Simulation summary

When Sc₂AsPO₈ in I4̄m2, No. 119 (+1.5% biaxial strain in the (001) plane) is calculated with PET-OMat-S (machine-learned potential), the E_strain is 3.217 meV atom⁻¹ and the ⟨σ∥⟩ (tension positive) is 2.903 GPa.
We ran DFT (r2SCAN) on ScTaO₄ (scandium orthotantalate) in Cmc2₁, No. 36 (at 10 GPa) (remark: doubtful) and found that its conduction-band effective mass is 1.86 m0.
When SnZrPb₂O₆ in P4/mmm, No. 123 is calculated with DFT-PBE (remark: doubtful), the mh* (harmonic average over directions) is 0.512 m0.
When TaHf₂C₃ in P3̄m1, No. 164 is calculated with DFT-PBE, the near-Fermi-level density of states (DOS, window half-width ≈ 0.2 eV) is 0.222 states/eV per atom.
We ran rigid-ion Morse (force field) on MnTiO3 in R3c (-0.75% biaxial strain in the (0001) plane) and found that its E_strain is 1.408 meV atom⁻¹ and its ⟨σ∥⟩ (tension positive) is -2.776 GPa.
We ran DFT-PBEsol on NbSe₂ (niobium(IV) selenide) in I4₁/a, No. 88 and found that its near-Fermi-level density of states (DOS, window half-width ≈ 0.4 eV) is 0.478 states/eV per atom.
We ran HSE06@PBE on Au₂K₂I₃Cl₃ in Fmm2, No. 42 and found that its computed bandgap is 0.90 eV.
When TaCr2MoCN3 in P3m1 is calculated with SevenNet-l3i5 (machine-learned potential), the average volume per atom is 9.8 Å^3/atom.
We ran DFT-PBE on PdCoFe in I4mm, No. 107 and found that its magnetic moment per atom is 1.63 μB per atom.
We ran GW (G0W0 from PBE) on 2H-SiC in P63mc (-2% biaxial strain in the (11-20) plane) and found that its computed minimum direct band gap is 4.771 eV. In the lab, unstrained SiC (3C, F-43m) shows a smallest direct gap of 5.8 eV (X5v-X1c critical point transition, assigned with band calculation, reflectivity).
When InGaP2 in P3m1 (+1% uniaxial strain along [0001]) is calculated with DFT-PBEsol, the average volume per atom is 22.8 Å^3/atom.
When CdP₂ (cadmium diphosphide) in P2₁/c, No. 14 is calculated with SevenNet-0+D3(BJ) (machine-learned potential), the average volume per atom is 22.8 Å^3/atom. Measurements on CdP2 (Pna21) find a volume of 23.07 Å³/atom (diffraction).
When Zn₃MgO₄ in Cm, No. 8 (+3% uniaxial strain along [001]) is calculated with HSE06+D3(BJ), the computed minimum direct band gap is 2.876 eV. Experimentally, Mg0.25Zn0.75O (alloy, wurtzite, P63mc) has a band gap of 3.8 eV (film, 300 K, optical absorption).
When BiBa₂ScO₆ in P4/mmm, No. 123 (+3% biaxial strain in the (001) plane) is calculated with DFT-PBEsol, the average volume per atom is 15.5 Å^3/atom.
When InSc₂N₃ in P3̄m1, No. 164 is calculated with LAK, the computed bandgap is 1.63 eV.
When Co₉WTa₂ in R3m, No. 160 is calculated with DFT-PBEsol, the unit-cell edge length a is 5.069 angstrom, the cell length c is 18.42 angstrom, the volumetric mass density is 13.08 g/cm³, the mean nearest-neighbour distance is 2.451 angstrom, the shortest W–neighbor distance in the first coordination shell is 2.503 angstrom and the maximum first-shell bond length around tungsten is 2.544 angstrom.
We ran DFT-PBE on TiZrN₂ in P4/mmm, No. 123 (-2.4% biaxial strain in the (001) plane) and found that its near-Fermi-level density of states (DOS, window half-width ≈ 0.2 eV) is 0.412 states/eV per atom, its mean carrier speed at the Fermi energy is 7.302 10⁵ m/s, its E_strain is 27.04 meV atom⁻¹ and its ⟨σ∥⟩ (tension positive) is -17.35 GPa.
We ran DFT-PBEsol on Cd₂SSe in P4/mmm, No. 123 (remark: doubtful) and found that its near-Fermi-level density of states (DOS, window half-width ≈ 0.2 eV) is 0.116 states/eV per atom.
We ran PBE+D3(BJ) on SiSSe in P3m1 (on the lattice of GeSSe) and found that its conduction-band effective mass is 0.37 m0.
When a freestanding sheet of CdMgCl₄ is calculated with HSE06@PBE, the CBM depth below vacuum is 3.09 eV.
We ran hybrid DFT (HSE06) on VScF₆ in P3̄1m, No. 162 and found that its maximum local spin moment is 1.551 μB.
We ran DFT-PBEsol on a sheet of WMoS4 (+3% uniaxial strain in its plane, at right angles to a shortest lattice vector, other dimensions held) and found that its mean nearest-neighbour distance is 2.398 angstrom, its vertical distance between the top and bottom atoms is 3.092 angstrom, its shortest Mo–neighbor distance in the first coordination shell is 2.397 angstrom and its maximum first-shell bond length around molybdenum is 2.425 angstrom.
We ran DFT-PBEsol on Al₂GaIn₂Sb₅ in Cm, No. 8 (-3% biaxial strain in the (001) plane) and found that its average volume per atom is 29.9 Å^3/atom.
We ran DFT-PBEsol on indium monoantimonide-IV in Cmcm, No. 63 (-0.8% uniaxial strain along [001]) and found that its near-Fermi-level density of states (DOS, window half-width ≈ 0.4 eV) is 0.381 states/eV per atom, its E_strain is 0.373 meV atom⁻¹ and its applied uniaxial stress (σ > 0 for tension) is -0.439 GPa.
When Sn₂S₃Se in Cm, No. 8 (Cm order with 42% unlike pairs) is calculated with DFT (LDA), the average volume per atom is 22.5 Å^3/atom.
When ZrHf5C6 in C2/m is calculated with DFT-PBEsol, the near-Fermi-level density of states (DOS, window half-width ≈ 0.4 eV) is 0.149 states/eV per atom.
When CdMgGe₂O₆ in R3, No. 146 is calculated with SevenNet-l3i5+D3(BJ) (machine-learned potential), the E_form is -1.85 eV atom⁻¹.
We ran DFT-PBE on a sheet of FeI2 (-1.2% biaxial strain in its plane) and found that its mean nearest-neighbour distance is 2.818 angstrom, its vertical distance between the top and bottom atoms is 3.260 angstrom, its shortest I–neighbor distance in the first coordination shell is 2.818 angstrom and its maximum first-shell bond length around iodine is 2.818 angstrom.
We ran WC on CrLa₂O₆ in I4̄2m, No. 121 (-1.5% biaxial strain in the (001) plane, other dimensions held) and found that its E_strain is 5.051 meV atom⁻¹ and its ⟨σ∥⟩ (tension positive) is -3.575 GPa.
We ran PBE+D3(BJ) on SF₄ (sulfur(IV) fluoride) in P2₁2₁2₁, No. 19 and found that its volumetric mass density is 2.279 g/cm³, its mean nearest-neighbour distance is 1.632 angstrom, its unit-cell edge length a is 4.917 angstrom, its b-axis length is 5.454 angstrom, its cell length c is 11.74 angstrom and its average distance from the S site to its 5 nearest neighbors is 1.885 angstrom.
We ran DFT-PBEsol on CoIn3 in P42/mnm and found that its near-Fermi-level density of states (DOS, window half-width ≈ 0.4 eV) is 0.436 states/eV per atom.
When Ga4Al3As7 in Cm (-2.4% biaxial strain in the (100) plane) is calculated with PBE+D3, the computed bandgap is 1.14 eV.